{"compound": "ScNbO4", "space_group": "P-4m2", "system": "at 3 GPa", "method": "PBE+SOC", "computed band gap [eV]": 1.86, "lab value": "ScNbO4 (monoclinic wolframite-type, P2/c) at ambient pressure: band gap = 4.8 eV (powder, UV-vis diffuse reflectance)"}
{"compound": "Ti3Ta5C4", "space_group": "P3m1", "method": "r²SCAN", "energy of formation [eV per atom]": -0.65}
{"compound": "InFeO3", "space_group": "R32, no. 155", "system": "+3% uniaxial deformation along [0001]", "method": "GGA-PBE", "largest spin moment on one atom [μB]": 3.814, "energy relative to the unstrained cell [meV/atom]": 5.107, "uniaxial stress, positive in tension [GPa]": 4.897}
{"compound": "In4AsSb3", "space_group": "P-4m2, no. 115", "method": "GGA-PBE", "volume [Å³ per atom]": 34.8}
{"compound": "GeSi3", "space_group": "P2/m, no. 10", "system": "+0.5% uniaxial deformation along [100]", "method": "PET-OMAD-S (machine-learned potential)", "energy relative to the unstrained cell [meV/atom]": 0.259, "uniaxial stress, positive in tension [GPa]": 0.814}
{"compound": "GeSi4C5", "space_group": "I-4m2, no. 119", "system": "+2.4% [110] uniaxial strain, lateral dimensions fixed", "method": "r2SCAN+D3(BJ)", "remark": "doubtful", "hole mass (harmonic mean over directions) [m_e]": 0.445}
{"compound": "layered lithium nickel dioxide", "space_group": "R-3m, no. 166", "method": "MACE-MPA-0 (machine-learned potential)", "volume [Å³ per atom]": 8.7}
{"compound": "rutile titanium(IV) oxide", "system": "+2% [001] uniaxial strain, lateral dimensions fixed", "method": "GGA-PBE", "energy relative to the unstrained cell [meV/atom]": 5.664, "uniaxial stress, positive in tension [GPa]": 8.807}
{"compound": "cubic strontium hafnium oxide", "system": "under an applied pressure of 6 GPa", "method": "DFT-LDA", "volume [Å³ per atom]": 13.0}
{"compound": "TiWRu2", "space_group": "P4/mmm", "method": "r²SCAN", "density of states within about 0.2 eV of the Fermi level [states/eV per atom]": 0.651, "mean Fermi velocity [10⁵ m/s]": 4.764}
{"compound": "BiSbSeTe2", "space_group": "C2/m, no. 12", "system": "(100) in-plane biaxial strain of -0.8%", "method": "DFT-LDA", "remark": "doubtful: the gap is so narrow that the bands may be crossed or inverted", "computed band gap [eV]": 0.08}
{"compound": "Cd3Zn3Se2Te4", "space_group": "P3m1, no. 156", "system": "+2% uniaxial deformation along [1-100]", "method": "SevenNet-0 (machine-learned potential)", "volume [Å³ per atom]": 30.9}
{"compound": "VAu4", "space_group": "I4/m, no. 87", "system": "(110) in-plane biaxial strain of -1.2%", "method": "GGA-PBEsol", "computed band gap [eV]": 0.00}
{"compound": "SiO2", "space_group": "Pna21", "system": "+2.4% uniaxial strain along [010]", "method": "Vashishta (force field)", "energy relative to the unstrained cell [meV/atom]": 0.892, "uniaxial stress, positive in tension [GPa]": 0.845}
{"compound": "Pb2TiSnO6", "space_group": "Pmm2, no. 25", "system": "(001) in-plane biaxial strain of -2.4%", "method": "SevenNet-0 (machine-learned potential)", "remark": "doubtful: it relaxed to a cell whose proportions differ from the given one's by over 8%", "energy relative to the unstrained cell [meV/atom]": -5.258, "mean in-plane stress, positive in tension [GPa]": 2.066}
{"compound": "Ag3Cu3Sn2", "space_group": "Pmm2, no. 25", "system": "(001) in-plane biaxial strain of +1.5%", "method": "GGA-PBEsol", "remark": "doubtful", "energy relative to the unstrained cell [meV/atom]": 2.081}